First-principles data

We ran Buckingham (force field) on TiO2 (#154) (+1.6% biaxial strain in the (0001) plane) and found that its average volume per atom is 21.5 A^3/atom. In experiments on unstrained TiO2 (P42/mnm), the volume is 10.39 Å³/atom (diffraction).